At the r2SCAN+rVV10 level, BiSbCl2 [C2/m] shows a mean atomic volume of 30 Å³/atom.

According to r²SCAN, LiSrHF2 [P4/mmm] has a mean atomic volume of 11 Å³/atom.

At the HSE level, NaSbSe<sub>2</sub> [#43] shows a mean atomic volume of 27 Å³/atom.

According to r2SCAN+rVV10, HgBN [#28] has a mean atomic volume of 16 Å³/atom.

At the r2SCAN+rVV10 level, Ba2CdO2F2 [I4/mmm] shows a mean atomic volume of 18 Å³/atom.

According to r²SCAN, ZnPd<sub>2</sub>AuO<sub>6</sub> (zinc palladium gold oxide) [#65] has a mean atomic volume of 11 Å³/atom.

According to GGA-PBEsol, InNb2NCl2 [P-3m1] has a mean atomic volume of 20 Å³/atom.

According to r²SCAN, TlBa<sub>2</sub>TeO<sub>6</sub> [#148] has a mean atomic volume of 16 Å³/atom.

According to r²SCAN, PdP2 [C2/c] has a mean atomic volume of 17 Å³/atom.

According to r²SCAN, K<sub>3</sub>InSbAs [#26] has a mean atomic volume of 32 Å³/atom.

According to r²SCAN, Li<sub>2</sub>NbS<sub>3</sub> (lithium niobium sulfide) [#2] has a mean atomic volume of 17 Å³/atom.

At the r2SCAN+rVV10 level, intermetallic La<sub>6</sub>InAl [#123] shows a mean atomic volume of 31 Å³/atom.

According to r²SCAN, NaAlSi<sub>2</sub>S<sub>6</sub> [#9] has a mean atomic volume of 24 Å³/atom.

At the r²SCAN level, KCaIrH<sub>6</sub> (potassium calcium iridium hydride) [#216] shows a mean atomic volume of 12 Å³/atom.

At the r²SCAN level, PbVO<sub>4</sub> (lead vanadium oxide) [#141] shows a mean atomic volume of 14 Å³/atom.

At the r2SCAN+rVV10 level, CsAgICl [#36] shows a mean atomic volume of 34 Å³/atom.

According to r²SCAN, TiMoC2 [R3m] has a mean atomic volume of 10 Å³/atom.

According to vdW-DF3-opt2, ThTeSeI<sub>2</sub> [#12] has a mean atomic volume of 37 Å³/atom.

At the r2SCAN+rVV10 level, CsSrPS<sub>4</sub> [#62] shows a mean atomic volume of 28 Å³/atom.

At the r²SCAN level, RbF (rubidium fluoride) [#216] shows a mean atomic volume of 30 Å³/atom. Experimentally, RbF (Fm-3m) has a volume of 22.43 Å³/atom (diffraction).

At the r²SCAN level, CeSi<sub>2</sub> (cerium silicide) [#191] shows a mean atomic volume of 20 Å³/atom.

According to r²SCAN, MgNiSb [Pnma] has a mean atomic volume of 18 Å³/atom.

At the r²SCAN level, KTb<sub>2</sub>CuS<sub>4</sub> (potassium terbium copper sulfide) [#63] shows a mean atomic volume of 23 Å³/atom. In the lab, KTb2CuS4 (Cmcm) shows a volume of 22.82 Å³/atom (diffraction).

At the r2SCAN+rVV10 level, InSeBr [R3m] shows a mean atomic volume of 28 Å³/atom.

At the r²SCAN level, intermetallic ZrCuGa [#194] shows a mean atomic volume of 16 Å³/atom.

According to HSE06+D3, Rb6OSe2 [Fm-3m] has a mean atomic volume of 30 Å³/atom.

At the r²SCAN level, YCuAsI [#164] shows a mean atomic volume of 26 Å³/atom.

According to r²SCAN, Sn<sub>2</sub>SbTe<sub>2</sub> [#87] has a mean atomic volume of 32 Å³/atom.

According to rev-vdW-DF2, PbSc<sub>2</sub>Br<sub>4</sub>Cl<sub>4</sub> [#3] has a mean atomic volume of 30 Å³/atom.

At the r2SCAN+D4 level, Sb<sub>4</sub>Br<sub>3</sub> [#147] shows a mean atomic volume of 36 Å³/atom.

At the r²SCAN level, NiSiAs [#61] shows a mean atomic volume of 15 Å³/atom.

According to r2SCAN+rVV10, Cs<sub>2</sub>NaCoCl<sub>6</sub> (cesium sodium cobalt chloride) [#225] has a mean atomic volume of 26 Å³/atom.